- cubic lanthanum bismuthide (LaBi) (Fm-3m, no. 225): PBEsol average DOS within approximately ±0.2 eV of the Fermi level 0.152 states/eV per atom, mean Fermi velocity ⟨v<sub>F</sub>⟩ 5.317 10⁵ m/s
- orthorhombic RuCo (Cmmm, no. 65): PW91 average DOS within approximately ±0.2 eV of the Fermi level 1.538 states/eV per atom, mean Fermi velocity ⟨v<sub>F</sub>⟩ 3.400 10⁵ m/s, spin polarisation near the Fermi level -15.96 %, largest atomic spin magnetic moment 1.627 μB
- trigonal zirconium ditelluride (ZrTe<sub>2</sub>) (P-3m1, no. 164), -2% biaxial strain in the (0001) plane: LDA+SOC average DOS within approximately ±0.2 eV of the Fermi level 0.402 states/eV per atom, mean Fermi velocity ⟨v<sub>F</sub>⟩ 5.159 10⁵ m/s
- NiFe (P-6m2): PBE average DOS within approximately ±0.2 eV of the Fermi level 0.911 states/eV per atom, mean Fermi velocity ⟨v<sub>F</sub>⟩ 3.225 10⁵ m/s, spin polarisation near the Fermi level -42.70 %, largest atomic spin magnetic moment 2.386 μB; vs observed: NiFe (alloy, Fm-3m): ordered moment 2.6 μB (for Fe, neutron diffuse scattering)
- cubic vanadium dihydride (VH<sub>2</sub>) (Fm-3m, no. 225), on the lattice of TiH2: PBEsol average DOS within approximately ±0.2 eV of the Fermi level 0.572 states/eV per atom, mean Fermi velocity ⟨v<sub>F</sub>⟩ 3.015 10⁵ m/s, largest atomic spin magnetic moment 0.000 μB
- LaCoAl2 (Cmmm), +3% biaxial strain in the (001) plane, other dimensions held: PBE average DOS within approximately ±0.2 eV of the Fermi level 0.992 states/eV per atom, strain energy E<sub>s</sub> 20.63 meV/atom, avg. in-plane stress (+ = tension) 4.926 GPa
- trigonal InGaNAs (P3m1, no. 156), +2.4% uniaxial strain along [0001]: PBEsol average DOS within approximately ±0.2 eV of the Fermi level 0.121 states/eV per atom, strain energy E<sub>s</sub> 5.023 meV/atom, uniaxial normal stress (compression negative) 3.650 GPa
- tetragonal IrRuCo<sub>2</sub> (P4/mmm, no. 123): PBEsol average DOS within approximately ±0.2 eV of the Fermi level 1.272 states/eV per atom, mean Fermi velocity ⟨v<sub>F</sub>⟩ 3.898 10⁵ m/s, spin polarisation near the Fermi level -9.57 %, largest atomic spin magnetic moment 0.996 μB
- monoclinic MoReSe<sub>4</sub> (Cm, no. 8), on the lattice of MoReS4: rev-vdW-DF2 average DOS within approximately ±0.2 eV of the Fermi level 0.363 states/eV per atom
- NiAs-type chromium antimonide: LDA average DOS within approximately ±0.2 eV of the Fermi level 0.546 states/eV per atom, mean Fermi velocity ⟨v<sub>F</sub>⟩ 4.684 10⁵ m/s, spin polarisation near the Fermi level 36.72 %, largest atomic spin magnetic moment 3.199 μB; vs observed: ordered moment 2.7 μB (B8_1 (NiAs type), for Cr, given as 2S, below Neel point, neutron diffraction)
- rhombohedral CoNiSi<sub>4</sub> (R-3m, no. 166), -1.5% uniaxial strain along [0001]: PW91 average DOS within approximately ±0.2 eV of the Fermi level 0.202 states/eV per atom, strain energy E<sub>s</sub> 2.163 meV/atom, uniaxial normal stress (compression negative) -3.723 GPa
- rhombohedral GaBNSb (R3m, no. 160): LDA (remark: doubtful) average DOS within approximately ±0.2 eV of the Fermi level 0.117 states/eV per atom
- TaReS2Te2 (P-6m2): PBE+D3(BJ) average DOS within approximately ±0.2 eV of the Fermi level 0.581 states/eV per atom
- tetragonal LiAgH<sub>2</sub> (I4<sub>1</sub>/amd, no. 141): LDA average DOS within approximately ±0.2 eV of the Fermi level 0.043 states/eV per atom
- orthorhombic V<sub>2</sub>SnSiH<sub>2</sub> (Pmm2, no. 25): PW91 average DOS within approximately ±0.2 eV of the Fermi level 0.469 states/eV per atom
- CsCl-type TaMo, +1.5% biaxial strain in the (111) plane, other dimensions held: vdW-DF-cx average DOS within approximately ±0.2 eV of the Fermi level 0.619 states/eV per atom, mean Fermi velocity ⟨v<sub>F</sub>⟩ 7.656 10⁵ m/s, strain energy E<sub>s</sub> 13.18 meV/atom, avg. in-plane stress (+ = tension) 7.829 GPa